Calculations on a sheet of ordered SnS0.4Se1.6 in C2/m (2L) with PBEsol+D3 yield a computed E_g of 0.8 eV. Measurements on bulk SnS0.4Se1.6 (alloy, P-3m1) find a band gap of 1.41 eV (300 K, piezoreflectance).
Calculations on the CuRu4Nb3(100) surface in I4/mmm (t_film = 8.8 Å) with HSE06 hybrid DFT yield a computed E_g of 0.0 eV.